Calculated properties

B33 ZrNi (space group Cmcm), (001) surface, 8.0 Å film
functional: EAM (force field)
surface energy σ: 2.03 J m⁻²

W
functional: GGA-PBE
electronic DOS in a window of about ±0.2 eV centered on the Fermi energy: 0.449 states/eV per atom
average band velocity magnitude at EF: 8.271 10⁵ m/s

InGa₃Al₂N₆ (indium gallium aluminum nitride) (space group P3m1), Ge atom occupying a N lattice site (site 3 of 6), sublattice concentration 1/18
functional: MS2
remark: doubtful: the moment doesn't fit the electron count, so bands are partly filled on this k-mesh
net spin magnetisation per cell: 0.869 Bohr magnetons
largest local spin magnetic moment μ_spin: 0.101 Bohr magnetons

intermetallic VNi₂, slab model of the (001) surface, approximately 8 Å thick
functional: GGA-PBE
workfunction: 4.89 eV

tetragonal PbTiO₃, neutral O-site vacancy (2-fold site), (001) biaxial strain ε = +0.5%, 30-atom cell, relative to the pure elements
functional: SevenNet-l3i5 (machine-learned potential)
formation energy: 4.92 eV

VNb₂CN₂ (space group P-6m2), Bi atom occupying a vanadium lattice site, sublattice concentration 1/4
functional: GGA-PBEsol
substitutional energy: 7.08 eV

ordered In₀.₅Ga₀.₅N (space group Cm)
functional: GGA-PBEsol
mean atomic volume: 13.3 Å³/atom

TaNb₂N₃ (tantalum niobium nitride) (space group R32)
functional: GGA-PBE
formation energy per atom: -1.14 eV atom⁻¹

HfSiC2 (space group P63mc), (10-10) surface, 5.8 Å film
functional: GGA-PBE
electron affinity χ: 3.79 eV

Ti4Fe3Co (space group Im-3m)
functional: PET-OMat-S (machine-learned potential)
modulus of rigidity (Hill average): 78.27 GPa
Hill-averaged Young's modulus: 204.6 GPa
highest zone-center phonon frequency of the computed cell: 300.2 cm⁻¹
enthalpy of mixing ΔH_mix from the Pm-3m end members TiFe and TiCo: 3.981 meV per atom
Poisson's ratio (Voigt–Reuss–Hill average): 0.307
longitudinal wave velocity of the polycrystalline aggregate: 6.480 km/s

ordered Si₀.₁₂₅Ge₀.₈₇₅ (space group P-43m)
functional: PET-MAD-S 1.6 (machine-learned potential)
highest zone-center phonon frequency of the computed cell: 370.2 cm⁻¹
mixing energy relative to Si and Ge in the Fd-3m structure: 1.501 meV per atom

CdZn₅S₅O (space group P3m1)
functional: SevenNet-0 (machine-learned potential)
single-crystal elastic constant C44: 22.01 GPa
Poisson's ratio (Voigt–Reuss–Hill average): 0.349
longitudinal wave velocity of the polycrystalline aggregate: 4.751 km/s
shear sound speed (polycrystalline): 2.289 km/s
θD from the mean sound velocity: 283.4 K

CoCu3 (space group R-3m)
functional: MEAM (force field)
lowest zone-centre optic mode frequency (negative when imaginary): 78.67 cm⁻¹

Ba2ZrTaO6 (space group Fm-3m)
functional: r²SCAN
electronic DOS in a window of about ±0.4 eV centered on the Fermi energy: 0.197 states/eV per atom
modulus of rigidity (Hill average): 95.45 GPa
Hill-averaged Young's modulus: 242.7 GPa
highest zone-center phonon frequency of the computed cell: 753.2 cm⁻¹
Poisson's ratio (Voigt–Reuss–Hill average): 0.272
longitudinal wave velocity of the polycrystalline aggregate: 6.381 km/s

IrPtGeSi (space group Pmn2₁), (010)-oriented surface, slab thickness = 11.0 Å
functional: r²SCAN
surface energy σ: 2.08 J m⁻²

ordered Ga₁.₅Al₀.₅O₃ (space group R3), neutral O-site vacancy (site 1 of 2), periodic cell with 40 atoms
functional: GGA-PBE
avg. 1NN radial relaxation around the defect (+ outward, − inward): -0.090 angstrom
maximum host-atom displacement Δr_max: 0.350 angstrom

D019 MoCo₃ (space group P6₃/mmc)
functional: RPBE
net magnetic moment μ: 0.24 Bohr magnetons per atom

LaYTe6, neutral Te vacancy (next to 2 La and 4 Te) in a sheet, 32-atom cell
functional: GGA-PBEsol
electronic DOS in a window of about ±0.4 eV centered on the Fermi energy: 0.249 states/eV per atom

Hf₂P₂S (space group P-3m1), (10-11)-oriented surface, slab thickness = 12.4 Å
functional: WC
remark: doubtful: it includes the strain energy of another functional's geometry
surface energy σ: -0.16 J m⁻²

alpha-NaFeO2-type KBiS₂
functional: PET-MAD-S 1.6+D3(BJ) (machine-learned potential)
mean atomic volume: 26.8 Å³/atom
expt.: volume 27.18 Å³/atom (293 K, diffraction)

ordered Sn₀.₅Ge₀.₅ (space group F-43m), (110)-oriented surface, hydrogen-terminated film, 10.8 Å thick
functional: PBE+SOC
calculated minimum direct band gap: 0.531 eV

RbLi4La (space group P6/mmm), (11-20) surface, 7.8 Å film
functional: GGA-PBE
workfunction: 2.68 eV

CoCuSn2 (space group P-3m1)
functional: GGA-PBEsol
remark: without LO-TO splitting
highest Γ-point phonon frequency: 250 cm⁻¹

CoWP (cobalt tungsten phosphide) (space group Pnma)
functional: GGA-PBE
mean atomic volume: 12.2 Å³/atom